Calculated properties

| compound | space group | system | functional | remark | result | experiment |
|---|---|---|---|---|---|---|
| La$_2$PtSe(11$\bar{2}$0) slab | R$\bar{3}$m, #166 | 12.4 Å slab | DFT (r2SCAN) | - | average distance from each atom to its closest neighbor 2.928 Å; distance between the top and bottom atomic planes of the slab 10.60 Å; min. internuclear distance 2.820 Å | - |
| Hf6NiSe2 | P-62m | (10-10) surface, 19.0 Å film | PET-OMat-S (machine-learned potential) | - | surface energy γ 1.00 J/m^2 | - |
| melilite-type Eu$_2$MgSi$_2$O$_7$ | - | lanthanum-on-europium substitution, 1 out of 8 | DFT (PBEsol) | - | cell parameter a 8.010 Å; unit-cell parameter c 5.087 Å; mean distance between the dopant and its 8 nearest neighbours 2.572 Å; lattice volume change on a per-atom basis 0.409 % | - |
| Hf$_3$GaC$_2$ | P6$_3$/mmc, #194 | neutral nitrogen at an interstitial site, 36 atoms per supercell | DFT (PBEsol) | - | density of states within about 0.4 eV of the Fermi energy 0.256 states/eV per atom | - |
| HAlSO$_5$ | C2/c, #15 | - | DFT (PBEsol) | - | cell parameter a 7.139 Å; unit cell dimension b 7.063 Å; unit-cell parameter c 7.025 Å | a = 7.111, b = 7.031, c = 7.009 Å (single crystal, single-crystal X-ray diffraction, on the paper's own axes) |
| Sc$_3$Ag$_3$Te$_2$Se$_4$ | C2/m, #12 | - | SCAN+rVV10 | - | ScAgTe$_2$–ScAgSe$_2$ mixing energy (P$\bar{3}$m1 endmembers as reference) 6.790 meV atom⁻¹ | - |
| CaCu$_4$Zn$_4$ | - | (101) slab, thickness: approx. 11 Å, indexing: ordered cell, substitution: Li for outermost Cu | DFT (r2SCAN) | - | density of states within about 0.2 eV of the Fermi energy 0.434 states/eV per atom | - |
| Hf2Ru | P4/mmm | (110) surface, 6.8 Å film | hybrid DFT (HSE06) | - | work function φ 4.15 eV | - |
| W | Pm-3n | Si substituting for W (12-fold site), 1 in 32 | DFT (PBEsol) | - | density of states within about 0.4 eV of the Fermi energy 0.488 states/eV per atom | - |
| BaSrSiO$_4$ | P2$_1$/m, #11 | neutral strontium vacancy, 28 atoms per supercell | DFT (r2SCAN) | - | net spin magnetic moment per cell 2 μ_B; max. atomic spin moment m$_s$ 0.561 μ_B | - |
| MgYAlGe$_2$(11$\bar{2}$0) slab | P3m1, #156 | 6.4 Å slab | MVS | - | ionization energy 4.46 eV | - |
| Ta$_2$Si | Pnma, #62 | - | DFT (r2SCAN) | - | atomic volume 16.2 Å³ per atom | - |
| HfNb$_2$Si$_2$ | P4/mbm, #127 | - | MS0 | doubtful: it includes the strain energy of another functional's geometry | heat of formation -0.65 eV/atom | - |
| SrRu$_2$Ge$_2$ | I4/mmm, #139 | - | DFT (PBEsol) | - | density of states within about 0.4 eV of the Fermi energy 0.514 states/eV per atom | - |
| Hf$_2$TaS$_5$Te | P3m1, #156 | gallium-on-hafnium substitution (6-fold site), 1 out of 8 | HSE06+D3(BJ) | - | density of states within about 0.4 eV of the Fermi energy 0.241 states/eV per atom | - |
| Ga$_3$AlN$_2$P$_2$ | R3m, #160 | - | DFT (r2SCAN) | - | cell parameter a 3.519 Å; unit-cell parameter c 34.84 Å | - |
| YPt$_2$Sn(10$\bar{1}$0) slab | P6$_3$/mmc, #194 | 3.9 Å slab | hybrid DFT (HSE06) | - | density of states within about 0.2 eV of the Fermi energy 0.468 states/eV per atom | - |
| La$_5$NO$_2$Se$_4$ | C2/m, #12 | - | SevenNet-0 (machine-learned potential) | - | atomic volume 24.0 Å³ per atom | - |
| Ru$_5$Ir$_3$AgCu | P3m1, #156 | - | DFT (PBEsol) | - | cell parameter a 2.696 Å; unit-cell parameter c 21.89 Å | - |
| ZnV$_2$O$_6$ | Amm2, #38 | neutral zinc-on-vanadium antisite defect (7-fold site), 36-atom supercell, referenced to the pure elements | hybrid DFT (HSE06) | doubtful: it includes the strain energy of another functional's geometry | formation energy E$_f$ 10.24 eV | - |
| Al$_2$O$_3$ | P2$_1$/c, #14 | - | WC | - | computed E$_g$ 4.34 eV | Al2O3 (phase not stated): band gap 8.8 eV |
| AgIn$_2$PSe$_2$ | I$\bar{4}$m2, #119 | - | AM05 | - | computed E$_{gap}$ (HOMO-LUMO) 0.000 eV | - |
| sphalerite-type CdSe | - | ruthenium-on-cadmium substitution, 1 out of 16 | r2SCAN+D3(BJ)-ATM | - | net spin magnetic moment per cell 2 μ_B; max. atomic spin moment m$_s$ 1.453 μ_B | - |
| CrIr | P$\bar{6}$m2, #187 | rhodium-on-iridium substitution, 1 out of 18 | hybrid DFT (HSE06) | - | density of states within about 0.4 eV of the Fermi energy 0.673 states/eV per atom | - |